DFT (PBE) predicts that 211 MAX phase AlV$_2$C has a mean atomic volume of 12.1 Å^3/atom.
DFT-LDA predicts that rutile HfO2 (P42/mnm) has a mean atomic volume of 12.1 Å^3/atom. Experimentally, HfO2 (P21/c) has a volume of 11.53 Å³/atom (diffraction).
PET-OMat-S (machine-learned potential) gives the cobalt nickel ruthenium silicide CoNiRuSi$_6$ (Imm2, #44) a mean atomic volume of 13.8 Å^3/atom.
PET-MAD-S 1.6 (machine-learned potential) predicts that the hafnium nitride Hf$_3$N$_2$ (C2/m, #12) has a mean atomic volume of 13.8 Å^3/atom.
PET-OMat-S+D3(BJ) (machine-learned potential) predicts that thortveitite (Sc$_2$Si$_2$O$_7$) has a mean atomic volume of 11.6 Å^3/atom. In the lab, it shows a volume of 11.47 Å³/atom (diffraction).
PBE+D3(BJ) predicts that HfSeTe (Cm) has a mean atomic volume of 26.7 Å^3/atom.
GFN1-xTB (tight binding) predicts that zinc-blende InAs (F$\bar{4}$3m, #216) has a mean atomic volume of 28.2 Å^3/atom. In the lab, InAs (F-43m) shows a volume of 27.79 Å³/atom (diffraction).
SevenNet-l3i5 (machine-learned potential) gives ordered Si$_{0.3125}$Ge$_{0.6875}$ (Pm, #6) a mean atomic volume of 22.7 Å^3/atom.
PET-MAD-S 1.6+D3(BJ) (machine-learned potential) predicts that AlBNSb (P$\bar{6}$m2, #187) has a mean atomic volume of 18.3 Å^3/atom.
MACE-MPA-0 (machine-learned potential) predicts that intermetallic Au$_2$AgSn (P$\bar{6}$m2, #187) has a mean atomic volume of 22.7 Å^3/atom.
DFT (PBE) gives the scandium gallium aluminum nitride ScGa$_2$AlN$_4$ (P2/m, #10) a mean atomic volume of 9.9 Å^3/atom.
MACE-MPA-0+D3(BJ) (machine-learned potential) predicts that NbBi$_2$Li$_4$SbO$_{12}$ (Imm2, #44) has a mean atomic volume of 15.0 Å^3/atom.